Simulation summary

Compound, Symmetry, System, Theory, Remark, Result, experimental value
Al5Pt4Rh, P4/m, -, MACE-MPA-0 (machine-learned potential), doubtful: it relaxed to a cell whose proportions differ from the given one's by over 8%, bulk elastic modulus 208 GPa, -
AuLaO, P4/nmm, -, r²SCAN+D3(BJ)-ATM, -, computed E_g (direct) 0.976 eV, -
Cr4S8Sn(110) slab, F-43m, t_film = 10.6 Å, DFT-LDA, -, DOS within ~0.2 eV of E_F 0.425 states/eV per atom; spin polarization P close to the Fermi level 87.52 %; largest atomic spin magnetic moment 2.917 Bohr magnetons, -
zinc-blende MgSe, F-43m, "Cr substituting for Mg, 12.5% Cr", r²SCAN+SOC, -, net spin magnetic moment per cell 4.001 Bohr magnetons; largest atomic spin magnetic moment 3.789 Bohr magnetons; maximum absolute local orbital moment 0.014 Bohr magnetons, -
α-BiLi, -, -, PET-MAD-S 1.6 (machine-learned potential), -, formation energy -0.41 eV/atom, -
zinc-blende aluminum arsenide(110) slab, -, t_film = 8.0 Å, r2SCAN meta-GGA, -, computed E_g (direct) 2.055 eV, "bulk AlAs (cubic, F-43m): smallest direct gap 2.95 eV"
CCrNW(11-20) slab, P3m1, t_film = 4.2 Å, r2SCAN meta-GGA, doubtful: it includes the strain energy of another functional's geometry, surface energy γ 3.21 J/m^2, -
Ir2O2F3, C2/c, "(110) surface, 8.7 Å film", vdW-DF3-opt2, doubtful: it includes the strain energy of another functional's geometry, surface energy γ 1.72 J/m^2, -
CdCs2S2, Ibam, "Cu on the Cd site (Cu(Cd)), 1-in-6 replacement", HSE12, -, computed largest gap near E_F 2.058 eV; computed energy gap between occupied and unoccupied states 2.058 eV; net spin magnetic moment per cell 1 Bohr magnetons; largest atomic spin magnetic moment 0.578 Bohr magnetons, -
Al2BaBi2O7, R32, "Cd on the Al site (Cd(Al)), 25% Cd doping", LMBJ, -, net spin magnetic moment per cell 1 Bohr magnetons; largest atomic spin magnetic moment 0.434 Bohr magnetons, -
Hf2TiS4Se2, P-3m1, "Br substituting for Se, 1 in 8", rev-vdW-DF2, -, energy of substitution -0.41 eV, -
kagome-staircase nickel orthovanadate, -, -, PBEsol+U, -, largest atomic spin magnetic moment 1.775 Bohr magnetons, "ordered moment 2.28 μB (single crystal, for Ni, 0.1 K, single-crystal neutron diffraction)"